{"formula": "KNaSe", "sg": "Pnma", "xc": "DFT (PBE)", "mean atomic volume [Å^3/atom]": 29, "expt.": "volume 28.00 Å³/atom (diffraction)"}
{"formula": "monoclinic BiSb5Te9", "sg": "Cm", "xc": "PBE+D3(BJ)", "mean atomic volume [Å^3/atom]": 32}
{"formula": "rhombohedral MoSeTe", "sg": "R3m", "xc": "MACE-MPA-0+D3(BJ) (machine-learned potential)", "mean atomic volume [Å^3/atom]": 22}
{"formula": "fluorite CdF2", "sg": "Fm-3m", "xc": "PET-MAD-S 1.6 (machine-learned potential)", "mean atomic volume [Å^3/atom]": 13, "expt.": "volume 13.03 Å³/atom (diffraction)"}
{"formula": "rhombohedral GaInS2", "sg": "R3m", "xc": "PBE+D3(BJ)", "mean atomic volume [Å^3/atom]": 24}
{"formula": "monoclinic Bi4Se4I3Br", "sg": "Pm", "xc": "MS2", "mean atomic volume [Å^3/atom]": 33}
{"formula": "monoclinic Zr4SiN3", "sg": "P2/m", "xc": "DFT (PBEsol)", "mean atomic volume [Å^3/atom]": 14}
{"formula": "GeSi2C2Sn", "sg": "Cm", "xc": "PET-OMat-S (machine-learned potential)", "mean atomic volume [Å^3/atom]": 15}
{"formula": "TiO2-B", "xc": "DFT (PBEsol)", "mean atomic volume [Å^3/atom]": 12, "expt.": "TiO2 (P42/mnm): volume 10.40 Å³/atom (diffraction)"}
{"formula": "rhombohedral C4Si", "sg": "R-3m", "xc": "Tersoff (force field)", "remark": "doubtful: it relaxed to a cell whose proportions differ from the given one's by over 8%", "mean atomic volume [Å^3/atom]": 9}
{"formula": "orthorhombic MoW2", "sg": "Fmmm", "xc": "PET-OMat-S (machine-learned potential)", "mean atomic volume [Å^3/atom]": 16}
{"formula": "tetragonal LiInO", "sg": "P4/mmm", "xc": "MACE-MPA-0 (machine-learned potential)", "mean atomic volume [Å^3/atom]": 14}
{"formula": "monoclinic TaLaO4", "sg": "P2/c", "xc": "r2SCAN+D3(BJ)-ATM", "mean atomic volume [Å^3/atom]": 14, "expt.": "TaLaO4 (Cmc21): volume 13.63 Å³/atom (diffraction)"}
{"formula": "monoclinic Fe3Pt2Ni", "sg": "C2/m", "xc": "DFT (PBE)", "mean atomic volume [Å^3/atom]": 13}
{"formula": "monoclinic Zr2Hg2P3Cl3", "sg": "C2/m", "xc": "PBE+D3(BJ)", "mean atomic volume [Å^3/atom]": 23}
{"formula": "rock-salt YSb", "sg": "Fm-3m", "xc": "SevenNet-0 (machine-learned potential)", "mean atomic volume [Å^3/atom]": 30, "expt.": "volume 29.28 Å³/atom (diffraction)"}
{"formula": "monoclinic Li8H6O6BrCl", "sg": "Pm", "xc": "DFT (PBE)", "mean atomic volume [Å^3/atom]": 12}
{"formula": "monoclinic CdZn4S4Se", "sg": "Cm", "xc": "PET-MAD-S 1.6 (machine-learned potential)", "mean atomic volume [Å^3/atom]": 21}
{"formula": "trigonal HgCd2Se3", "sg": "P3m1", "xc": "Stillinger-Weber (force field)", "mean atomic volume [Å^3/atom]": 28}
{"formula": "Li3Al2GaO6", "sg": "P31m", "xc": "DFT (PBE)", "mean atomic volume [Å^3/atom]": 11}
{"formula": "fcc K", "xc": "MACE-MPA-0 (machine-learned potential)", "mean atomic volume [Å^3/atom]": 77, "expt.": "K (Im-3m): volume 75.62 Å³/atom (diffraction)"}
{"formula": "monoclinic LiPS3", "sg": "C2/m", "xc": "MACE-MPA-0 (machine-learned potential)", "mean atomic volume [Å^3/atom]": 22, "expt.": "volume 20.67 Å³/atom (diffraction)"}
{"formula": "tetragonal Si2GeC", "sg": "P-4m2", "xc": "GFN1-xTB (tight binding)", "mean atomic volume [Å^3/atom]": 16}
{"formula": "cuprite-type Ag2O", "xc": "revPBE", "mean atomic volume [Å^3/atom]": 20, "expt.": "volume 17.50 Å³/atom (diffraction)"}
{"formula": "monoclinic Cd3Mg2SeTe4", "sg": "Cm", "xc": "SevenNet-l3i5 (machine-learned potential)", "mean atomic volume [Å^3/atom]": 34}
{"formula": "AlB2-type ScB2", "xc": "DFT (r2SCAN)", "mean atomic volume [Å^3/atom]": 10, "expt.": "volume 10.08 Å³/atom (diffraction)"}
{"formula": "cubic HgCdCs2Cl6", "sg": "Fm-3m", "xc": "DFT (PBE)", "mean atomic volume [Å^3/atom]": 31}
{"formula": "rhombohedral InAlSnGeO6", "sg": "R3", "xc": "SevenNet-0 (machine-learned potential)", "mean atomic volume [Å^3/atom]": 12}
{"formula": "corundum V2O3", "xc": "CHGNet 0.3.0 (machine-learned potential)", "remark": "doubtful: it relaxed to a cell whose proportions differ from the given one's by over 8%", "mean atomic volume [Å^3/atom]": 11, "expt.": "volume 9.91 Å³/atom (diffraction)"}
{"formula": "cubic HgSc3NaAs4", "sg": "P-43m", "xc": "DFT (PBE)", "mean atomic volume [Å^3/atom]": 28}
{"formula": "cubic perovskite YAlO3", "sg": "Pm-3m", "xc": "DFT (PBE)", "mean atomic volume [Å^3/atom]": 10, "expt.": "YAlO3 (P63/mmc): volume 12.34 Å³/atom (diffraction)"}
{"formula": "triclinic SiGe3S4Se4", "sg": "P1", "xc": "DFT-LDA", "mean atomic volume [Å^3/atom]": 24}